Calculated properties

Crystal, Symmetry, System, Theory, Remark, Result, measured
GaAs, P4_2/mnm, +3.6% (001) biaxial strain, Tersoff (force field), without LO-TO splitting, highest optical phonon frequency at Γ 388 cm-1, "unstrained GaAs (F-43m): highest zone-centre phonon 269.1 cm⁻¹ (polycrystal, 295 K, micro-Raman)"
Zn3TeS2, I2_12_12_1, -, TM, -, hole effective mass (harmonic mean over directions) 0.520 mₑ, -